First-principles data

InCuH2O2 [P-4m2], at 4 GPa
functional: BLYP
remark: doubtful
DOS within ~0.2 eV of E_F: 0.115 states/eV per atom

RbPbI2Br [Pmmm], under a pressure of 1.5 GPa, starting symmetry P21/m
functional: r2SCAN+D3(BJ)
remark: doubtful: it includes the strain energy of another functional's geometry
enthalpy with the Pmmm phase taken as zero: -0.060 meV atom⁻¹

SnGe4Si [P3m1], (11-20) in-plane biaxial strain of -2.25%, no out-of-plane cell relaxation
functional: PBE0
calculated electronic band gap: 0.00 eV

In2Ga2P3Sb [Amm2], uniaxial strain ε = -0.8% along [100]
functional: DFT (PBE)
longest P–X distance (X = first-shell neighbor): 2.594 Å
average Poisson strain: 0.193 %

ε-Cu3Sn [Pmmn]
functional: r2SCAN+D3(BJ)
DOS within ~0.2 eV of E_F: 0.254 states/eV per atom

Co2PdNi [R-3m], -1% biaxial strain in the (0001) plane
functional: MACE-MPA-0 (machine-learned potential)
average volume per atom: 12.1 Å³/atom

Ba3ZrSn2O9 [P-3m1]
functional: rigid-ion Morse (force field)
single-crystal elastic constant C44: 96.70 GPa

In7GaGeSe7 [P3m1]
functional: DFT (r2SCAN)
DOS within ~0.4 eV of E_F: 0.135 states/eV per atom

BePd [Pm-3m], lattice fixed to that of BeCo
functional: DFT (PBE)
DOS within ~0.2 eV of E_F: 0.273 states/eV per atom
average Fermi velocity: 6.684 10⁵ m/s
polarization-averaged intraband plasma energy: 7.710 eV
⟨ρλ⟩ (orientational average): 8.744 10⁻¹⁶ Ω m²

Pt3NiGe2Si2 [Pm], +2% (100) biaxial strain
functional: DFT (PBEsol)
cell length a: 5.368 Å
lattice parameter b: 3.667 Å
c lattice constant: 6.157 Å
ρ: 11.58 g/cm³
average distance from each atom to its closest neighbor: 2.412 Å
smallest first-neighbour distance of silicon: 2.357 Å

Ga5AlP6 [Pm]
functional: DFT (PBEsol)
remark: doubtful
conduction-band effective mass: 0.31 m_e

lithium vanadium disulfide [C2/m]
functional: MACE-MPA-0 (machine-learned potential)
average volume per atom: 15.4 Å³/atom
experiment: LiVS2 (P-3m1): volume = 15.19 Å³/atom (diffraction)